First-principles data

At the PET-OMat-S (machine-learned potential) level, GaAlNP (space group P3m1) shows a lowest ω_opt(Γ) (< 0 if imaginary) of 121.9 cm^-1.
According to PBEsol, Cd2SSe (space group No. 115) ([100]–[001] shear strain: +2.4%) has a lowest ω_opt(Γ) (< 0 if imaginary) of 46.66 cm^-1.
According to PET-OMAD-S (machine-learned potential), Zr3N (space group No. 167) (-2.25% (0001) biaxial strain, out-of-plane dimension fixed) has a lowest ω_opt(Γ) (< 0 if imaginary) of 113.8 cm^-1.
At the PET-OMat-S (machine-learned potential) level, GaAlPBi (space group No. 25) shows a lowest ω_opt(Γ) (< 0 if imaginary) of 63.18 cm^-1.
According to PBEsol, C (space group Fd-3m) (+1% biaxial strain in the (001) plane) has a lowest ω_opt(Γ) (< 0 if imaginary) of 1281 cm^-1.
At the PBEsol level, Cd5S2Se2Te (space group No. 119) (-4.5% [001] uniaxial strain) shows a lowest ω_opt(Γ) (< 0 if imaginary) of 29.62 cm^-1.
According to r2SCAN, GaAl2P2As (space group No. 44) has a lowest ω_opt(Γ) (< 0 if imaginary) of 111.0 cm^-1.
According to PBEsol, K2NaAlF6 (space group No. 225) (+1% biaxial strain parallel to (110)) has a lowest ω_opt(Γ) (< 0 if imaginary) of 36.43 cm^-1, a ⟨ε_∞⟩ of 2.008 and a zero-frequency electronic refractive index (directional average) of 1.417. Experiment gives unstrained K2NaAlF6 (Fm-3m) a refractive index of 1.376 (at 589 nm).
At the MACE-MPA-0 (machine-learned potential) level, Pd5Ge2 (space group No. 166) shows a lowest ω_opt(Γ) (< 0 if imaginary) of 70.55 cm^-1.
At the r2SCAN level, rhombohedral Sb (space group No. 166) (+1.5% [0001] uniaxial strain) shows a lowest ω_opt(Γ) (< 0 if imaginary) of 117.5 cm^-1.
According to PBEsol, SrNb2O6 (space group No. 123) has a lowest ω_opt(Γ) (< 0 if imaginary) of -115.1 cm^-1, a ⟨ε_∞⟩ of 6.092, a zero-frequency electronic refractive index (directional average) of 2.468 and a n_e − n_o of -0.028.
At the PBE level, WC-type NbN (space group No. 187) shows a lowest ω_opt(Γ) (< 0 if imaginary) of 500.8 cm^-1.
According to MACE-MPA-0 (machine-learned potential), Zr2SnHfO8 (space group No. 121) has a lowest ω_opt(Γ) (< 0 if imaginary) of 34.95 cm^-1.
At the PET-OMat-S (machine-learned potential) level, AuInSn2 (space group No. 164) shows a lowest ω_opt(Γ) (< 0 if imaginary) of 38.54 cm^-1.
According to MACE-MPA-0 (machine-learned potential), LaAl3O6 (space group No. 156) has a lowest ω_opt(Γ) (< 0 if imaginary) of 37.77 cm^-1.
At the SevenNet-0+D3(BJ) (machine-learned potential) level, LaPb2NbO6 (space group Pmm2) shows a lowest ω_opt(Γ) (< 0 if imaginary) of -121.5 cm^-1.
At the LDA level, orthorhombic FeS2 (-1% biaxial strain parallel to (001)) shows a lowest ω_opt(Γ) (< 0 if imaginary) of 215.1 cm^-1, a ⟨ε_∞⟩ of 19.62 and a zero-frequency electronic refractive index (directional average) of 4.430. As measured, unstrained FeS2 (Pa-3) has an electronic permittivity of 21.32 (infrared reflectivity oscillator fit) and a refractive index of 3.07.
According to r2SCAN, rock-salt GeC (space group Fm-3m) (-3% biaxial strain in the (001) plane) has a lowest ω_opt(Γ) (< 0 if imaginary) of -297.6 cm^-1.
At the Stillinger-Weber (force field) level, Zn4SeTe3 (space group No. 25) shows a lowest ω_opt(Γ) (< 0 if imaginary) of 62.89 cm^-1.
According to PBE, Rb2Cs2Se3S3 (space group No. 8) has a lowest ω_opt(Γ) (< 0 if imaginary) of 30.24 cm^-1.
At the PBEsol level, Ag2PdBr4 (space group No. 123) shows a lowest ω_opt(Γ) (< 0 if imaginary) of -83.76 cm^-1.
At the PET-OMat-S (machine-learned potential) level, Ga2PSb (space group No. 156) (same cell size and shape as Ga2AsSb) shows a lowest ω_opt(Γ) (< 0 if imaginary) of 54.69 cm^-1.
According to MACE-MPA-0 (machine-learned potential), Pb2AlNbO6 (space group No. 123) has a lowest ω_opt(Γ) (< 0 if imaginary) of -99.82 cm^-1.
At the SevenNet-0 (machine-learned potential) level, Si-XII (+1% biaxial strain parallel to (0001)) shows a lowest ω_opt(Γ) (< 0 if imaginary) of 130.5 cm^-1.